{"formula": "NiAs-type platinum monobismuthide", "sg": "P6₃/mmc, No. 194", "xc": "DFT (PBEsol)", "energy of formation [eV/atom]": -0.26}
{"formula": "Sn₂CoNi₉", "sg": "P4/mmm, No. 123", "xc": "r2SCAN meta-GGA", "energy of formation [eV/atom]": -0.07}
{"formula": "Al₂Si₄S₁₁", "sg": "P1̄, No. 2", "xc": "rev-vdW-DF2", "energy of formation [eV/atom]": -0.72}
{"formula": "CaGeAs₂", "sg": "I4̄2d, No. 122", "xc": "DFT (PBEsol)", "energy of formation [eV/atom]": -0.47}
{"formula": "CoB2", "sg": "Pmmn", "xc": "vdW-DF-cx", "remark": "doubtful: it includes the strain energy of another functional's geometry", "energy of formation [eV/atom]": -0.15}
{"formula": "Mn₃Co₄Si", "sg": "I4/mmm, No. 139", "xc": "PET-OMat-S (machine-learned potential)", "energy of formation [eV/atom]": -0.26}
{"formula": "AlNbCN", "sg": "P6̄m2, No. 187", "xc": "RPA@r²SCAN", "energy of formation [eV/atom]": -0.65}
{"formula": "Hg₂Cd₄S₃Se₃", "sg": "P3m1, No. 156", "xc": "MACE-MPA-0+D3(BJ) (machine-learned potential)", "energy of formation [eV/atom]": -0.47}
{"formula": "CoPdNiSi₆", "sg": "P3m1, No. 156", "xc": "SCAN", "remark": "doubtful: it includes the strain energy of another functional's geometry", "energy of formation [eV/atom]": -0.35}
{"formula": "Sr₂AgBi", "sg": "Fm3̄m, No. 225", "xc": "r2SCAN meta-GGA", "energy of formation [eV/atom]": -0.73}
{"formula": "Cu3NS4", "sg": "I-42m", "xc": "DFT-LDA", "remark": "doubtful: it includes the strain energy of another functional's geometry", "energy of formation [eV/atom]": 0.03}
{"formula": "A15 niobium-tin", "xc": "PET-OMat-S (machine-learned potential)", "energy of formation [eV/atom]": -0.18, "experiment": "NbSn0.3333 (alloy, Pm-3n): formation enthalpy -21.59 kJ/mol, or -0.1678 eV/atom (298 K, Knudsen effusion mass spectrometry at high temperature)"}